Calculated properties

MoGeO2 (R-3m) was studied in DFT (PBEsol), where its heat of formation equals -1.4 eV per atom.
CuAu-ordered CuInS2 (P-4m2) was studied in DFT (PBEsol), where its heat of formation equals -0.5 eV per atom. When CuInS2 (I-42d) is measured, the formation enthalpy is -222 kJ/mol (give or take 0.034, from 902 to 1,110 K, by Knudsen-cell mass spectrometry).
CuInSeS (P-4) (2 + 2 superlattice) was studied in r2SCAN meta-GGA, where its heat of formation equals -0.6 eV per atom.
TiTe (P-6m2) was studied in r2SCAN meta-GGA, where its heat of formation equals -0.7 eV per atom.
Within HSE06 hybrid DFT, Pb2CdSnSe4 (P2/m) (remark: doubtful: it includes the strain energy of another functional's geometry) is found to have a heat of formation of -0.5 eV per atom.
Within HSE06 hybrid DFT, Sc4Os3Ru3Co2 (R-3m) (SL with (m, n) = (1, 1)) is found to have a heat of formation of -0.4 eV per atom.
Rb2LaReN4 (I-4) was studied in HSE06 hybrid DFT, where its heat of formation equals -0.6 eV per atom.
Within PET-OMAD-S (machine-learned potential), MgHfZrIn (Pmma) (SL with (m, n) = (1, 1)) is found to have a heat of formation of -0.2 eV per atom.
Within BLYP, TiCd (P4/nmm) (remark: doubtful: it includes the strain energy of another functional's geometry) is found to have a heat of formation of 0.0 eV per atom.
Within DFT (PBEsol), Mn2Rh2Co2AlGa (P-4m2) (SL with (m, n) = (2, 2)) is found to have a heat of formation of -0.4 eV per atom.
HfTaTeSSe2 (Pm) (2 + 2 superlattice) was studied in r2SCAN+rVV10, where its heat of formation equals -1.1 eV per atom.
Ta2AsP (Imm2) (SL with (m, n) = (1, 1)) was studied in r2SCAN meta-GGA, where its heat of formation equals -0.8 eV per atom.
TaWAs2 (P21/c) (SL with (m, n) = (2, 2)) was studied in PET-OMat-S (machine-learned potential), where its heat of formation equals -0.2 eV per atom.
Within BLYP, TiNbMoRu4Ag (P4/mmm) (SL with (m, n) = (1, 1)) (remark: doubtful: it includes the strain energy of another functional's geometry) is found to have a heat of formation of -0.1 eV per atom.
CoRuNiAl (P4/nmm) (SL with (m, n) = (1, 1)) was studied in TM (remark: doubtful: it includes the strain energy of another functional's geometry), where its heat of formation equals -0.2 eV per atom.
MgAs2 (I4122) was studied in RPA@r2SCAN, where its heat of formation equals -0.4 eV per atom.